Computed values

r2SCAN+rVV10 predicts that InSiSe3 in P-31m has a ρ of 5.05 g/cm³, a formation energy with respect to competing phases of -52 meV/atom and an E_coh per atom of 3.73 eV/atom.
the study of a defect (r2SCAN, against HSE06's band edges) gives the H interstitial in AgHg2AlS4 in I-42m, No. 121 an E_f(defect) at EF = (EV + EC)/2 for the most favorable chemical potentials of 0.67 eV.
r2SCAN+U predicts that K2Na4Fe2O5 in P4_2/mnm, No. 136 has an enthalpy of formation of -1.5 eV/atom.
r2SCAN+rVV10 gives CsCuPdS5 in P2_1/m, No. 11 an electron effective mass in the lightest direction of 1.04 m_e, a m*e along the heaviest axis of 11.79 m_e, an electron DOS mass of 6.08 m_e, an energy of the next band above the CBM at the same k-point, relative to the CBM of 0.03 eV, a closest approach in energy of the next band to the lowest conduction band in the vicinity of the CBM of 0.00 eV and an energy separation between the CBM and the opposite-spin conduction band edge of 0.00 eV.
RPBE predicts that a (110)-oriented Mg2FeIr5B2 surface in P4/mbm, No. 127 has a RPBE adsorption energy of S of -1.77 eV.
r2SCAN+rVV10 gives InBi2Te in P4/mmm, No. 123 a total magnetic moment per atom of 0.0 μ_B/atom.
DFT-r2SCAN predicts that ErSF in P4/nmm, No. 129 (remark: 4f moments left out) has a total magnetic moment per atom of 0.0 μ_B/atom.
DFT-r2SCAN predicts that Ta2TcOs in Fm-3m, No. 225 has a ρ of 17.00 g/cm³, a formation energy with respect to competing phases of 10 meV/atom, an E_coh per atom of 8.01 eV/atom and a density of states at the Fermi energy of 0.52 per eV per atom.
DFT-HSE06 predicts that Li2CdSnS4 in Pmn2_1, No. 31 has an enthalpy of formation of -1.0 eV/atom.
r2SCAN+D4 gives Bi2SbSe3 in P-3m1, No. 164 an enthalpy of formation of -0.4 eV/atom.
As measured, Bi2O2Se (I4/mmm) has an electronic permittivity of 13.3 (single crystal, in the basal plane, infrared reflectivity fit). DFT-r2SCAN gives Bi2O2Se in I4/mmm an electronic contribution to the dielectric constant from r2SCAN of 10.96.
DFT-r2SCAN predicts that a (100)-oriented NbSi15B8P8 surface in C2, No. 5 has a valence band maximum below the vacuum level of 4.9 eV.
DFT-r2SCAN gives PrMg5 in P6/mmm (remark: 4f moments left out) a total magnetic moment per atom of 0.0 μ_B/atom.
HSE06+D3 gives Sb8Se9S3 in P-1, No. 2 an enthalpy of formation of -0.3 eV/atom.
r2SCAN+rVV10 gives Cu2GeTeS2 in Imm2 an enthalpy of formation of -0.3 eV/atom.
DFT-HSE06 predicts that AgTe2 in Pa-3, No. 205 has a theoretical Eg of 0.0 eV.
DFT-r2SCAN predicts that Pd3Au13 in Amm2 has a mean atomic volume of 17 Å3/atom.
DFT-r2SCAN gives a (20-21)-oriented BaAg3Cd2 surface in P6/mmm, No. 191 an E_vac − EF of 3.2 eV.
DFT-r2SCAN predicts that the B interstitial in CaAu3Ga3 in P2_1/m, No. 11 (remark: with the framework broken) has an E_bind (single B interstitial) of -1.56 eV.
r2SCAN+U predicts that Li3Ni4CrO8 in C2/m, No. 12 has a ρ of 5.18 g/cm³, a formation energy with respect to competing phases of 38 meV/atom and a density of states at the Fermi energy of 0.15 per eV per atom.
DFT-HSE06 gives CaHfSi2O7 in C2, No. 5 a theoretical minimum direct energy gap of 6.93 eV, a theoretical electronic band gap Eg with SOC included of 6.93 eV, a ρ of 4.73 g/cm³ and a formation energy with respect to competing phases of -3 meV/atom.
RPBE predicts that a (111)-oriented MnFeAl12 surface in Amm2, No. 38 has a RPBE adsorption energy of N of -0.87 eV.
r2SCAN+U predicts that In11TiW12O48 in Cmmm, No. 65 has a shear modulus of elasticity of 92 GPa and a modulus of elasticity of 241 GPa.
DFT-r2SCAN gives MnFe3Al4 in P4/mmm, No. 123 a shear modulus of elasticity of 74 GPa and a modulus of elasticity of 187 GPa.